Calculated properties

Crystal; Space group; Case; Functional; Remark; Result; measured
zinc-blende gallium(III) nitride; -; Fe_Ga center, sublattice concentration 1/16; PBE+U; -; "net spin moment of the cell 5 μB; largest spin moment on one atom 3.649 μB"; -
Ti2AlN; P63/mmc; (11-20) surface, 7.4 Å film; PBE; -; work function 2.89 eV; -
CoAuSi2; Pmn21; (100) surface, 7.0 Å film; r²SCAN; -; work function 4.81 eV; -
AlGa3N4; Cm; Zn_Ga center (site 1 of 6), 16.7% Zn doping; r²SCAN; -; "lattice constant a 21.40 Å; lattice constant b 3.161 Å; lattice constant c 5.493 Å; mean distance from the doped site to its 4 nearest neighbours 1.990 Å; change in volume per atom 0.470 %"; -
TiHfGe2Si2; C2; -; r²SCAN; -; density of states within about 0.2 eV of the Fermi level 0.327 states/eV per atom; -
Cr2LiNaF8; Immm; -; MACE-MPA-0+D3(BJ) (machine-learned potential); -; "shear modulus (Hill average) 24.97 GPa; Young's modulus (Hill average) 64.13 GPa; highest zone-centre vibration of the computed cell 544.3 cm⁻¹; energy of mixing from LiCrF4 and NaCrF4 in the P2/m structure 9.789 meV/atom"; -
TiNbCN; I-4m2; -; PET-OMat-S (machine-learned potential); -; "shear modulus (Hill average) 166.2 GPa; Young's modulus (Hill average) 414.6 GPa; highest zone-centre vibration of the computed cell 712.1 cm⁻¹; energy of mixing from TiNbN2 and TiNbC2 in the P4/mmm structure -34.53 meV/atom"; TiNbCN (alloy, Fm-3m): Young's modulus = 460 GPa (sound velocity)
vacancy-ordered double perovskite rubidium hexachlorotitanate; Fm-3m; W_Ti center, sublattice concentration 1/4; WC; doubtful: it includes the strain energy of another functional's geometry; substitution energy 4.01 eV; -
BeLiAs; P4/nmm; (001) surface, film 12.1 angstroms in thickness; LDA; -; surface energy 0.42 J/m2; -
CuAuSb2; P-3m1; (10-10) surface, film 11.1 angstroms in thickness; PBEsol+D3; -; work function 4.32 eV; -
NiTiSi2; Pmmn; (001) surface, film 4.8 angstroms in thickness; PBEsol; -; "mean distance to the nearest neighbour 2.354 Å; distance between the film's outermost nuclei 2.677 Å; shortest distance between two atoms 2.306 Å"; -
As; Cmce; -; PBE+D3(BJ); -; volume 21.7 Å³/atom; volume = 22.43 Å³/atom (diffraction)
Nb3TaN4; Imm2; -; PBEsol; -; "lattice constant a 2.954 Å; lattice constant b 11.03 Å; lattice constant c 5.118 Å; density 10.27 g/cm³; mean distance to the nearest neighbour 2.186 Å; shortest distance between two atoms 2.178 Å"; -
TiAg; P4/nmm; (100) surface, 7.1 Å film; EAM (force field); -; surface energy 1.30 J/m2; -
NaK2Cl3; P-3m1; Se_Cl center (next to 6 K), +1.5% biaxial strain in the (0001) plane (cubic {111}), 8.33% Se substitution; PBEsol+D3(BJ); -; "net spin moment of the cell 1 μB; largest spin moment on one atom 0.846 μB"; -
CuPtO2; Pmna; (110) surface, film 8.2 angstroms in thickness; MACE-MPA-0 (machine-learned potential); -; surface energy 1.07 J/m2; -
Ga2Al3P2As3; Cm; -; PBE; -; electron effective mass 0.26 m_e; -
Zn2SeTe; P-4m2; Sb_Te center, 25% Sb doping; PBEsol; -; "lattice constant a 4.068 Å; lattice constant c 6.021 Å; mean distance from the doped site to its 4 nearest neighbours 2.566 Å; change in volume per atom -0.402 %"; -
hcp cobalt; -; -; PBEsol; doubtful; spin polarisation near the Fermi level -48.19 %; -
Hf2N2O; C2/m; (100) surface, 4.4 Å film; PBEsol; -; surface energy 1.99 J/m2; -
rock-salt zirconium mononitride; -; (001) surface, film 9.1 angstroms in thickness; r²SCAN; -; "mean distance to the nearest neighbour 2.213 Å; distance between the film's outermost nuclei 6.936 Å; shortest distance between two atoms 2.130 Å"; -
chromium(III) oxide; R-3c; Cl_O center, sublattice concentration 1/24; PBEsol; -; substitution energy 4.79 eV; -
Ge5Si3; R3m; -; PBEsol; -; "lattice constant a 3.952 Å; lattice constant c 38.70 Å"; -
Al2Ga; I4/mmm; (001) surface, film 17.6 angstroms in thickness; PBE+D2; -; density of states within about 0.2 eV of the Fermi level 0.405 states/eV per atom; -